Simulation summary

GaSe, neutral Se vacancy in a sheet, under +2% of biaxial strain in its plane, 36-atom cell; GGA-PBEsol; calculated largest energy gap near the Fermi level 0.743 eV; calculated energy separation between the highest filled and lowest empty states 0.743 eV
ZrSi2(001) surface (Cmcm), 5.5 Å thick; r²SCAN; density of states N(E) averaged over approximately E_F ± 0.2 eV 0.436 states/eV per atom
W2SSe3 (P3m1), neutral W vacancy (next to 6 Se), supercell size: 24 atoms; r2SCAN+D3(BJ) (remark: doubtful: the moment doesn't fit the electron count, so bands are partly filled on this k-mesh); total magnetization of the cell 0.750 μB; largest local spin magnetic moment μ_spin 0.113 μB
In4SbAs3 (I-42m); r2SCAN+SOC; density of states N(E) averaged over approximately E_F ± 0.4 eV 0.400 states/eV per atom
AuCu I; GGA-PBE; lattice constant a 2.901 Å; lattice parameter c 3.565 Å; mass per unit volume 14.42 g/cc; mean distance to the closest neighbouring atom 2.718 Å; shortest interatomic distance 2.718 Å [experimental value: a = 2.8, c = 3.67 Å (X-ray diffraction); AuCu (tetra-auricupride, P4/mmm): density 15.03 g/cm³]
MgZnO2 (P4/mmm), (110) surface, 8.5 Å film; GGA-PBEsol; ionization potential 4.56 eV
cubic Laves phase ScAl2; r²SCAN; E_f -0.55 eV atom⁻¹ [experimental value: formation enthalpy -141.6 kJ/mol (reaction calorimetry)]
ScGeSbTe4 (R3m), isolated sheet, number of layers: 2; rev-vdW-DF2; mean distance to the closest neighbouring atom 2.932 Å; thickness d from the bottommost to the topmost atom 24.40 Å; average interlayer spacing 13.76 Å
L11 NiCu(10-10) surface (R-3m), 4.3 Å thick; MEAM (force field); E_surf 1.58 J/m²
α-Sn, neutral monovacancy, supercell size: 32 atoms; r²SCAN; density of states N(E) averaged over approximately E_F ± 0.4 eV 0.300 states/eV per atom
RhO2 (P4_2/mnm); GGA-PBE; lattice constant a 4.528 Å; lattice parameter c 3.110 Å; mass per unit volume 7.027 g/cc; mean distance to the closest neighbouring atom 1.965 Å; shortest interatomic distance 1.965 Å [experimental value: a = 4.486, c = 3.088 Å (rutile), density 7.2 g/cm³ (tetragonal, 298 K)]
CaAg3 (Pm-3m); GGA-PBE; incompressibility 53 GPa
Tl2ClI (Amm2), isolated sheet, number of layers: 2; rev-vdW-DF2 (remark: doubtful); ionization potential 4.98 eV
TlSbPBr (R3m); GGA-PBEsol; second-order elastic constant C33 44.93 GPa; second-order elastic constant C44 25.52 GPa
MgBe3O4(010) surface (Cm), 5.7 Å thick; PW91; ionization potential 6.07 eV
LiBaP (P31m), substitutional Se on the P site (next to 3 Ba and 6 Li), site fraction 1/9; r2SCAN+rVV10; substitution energy E_sub -0.44 eV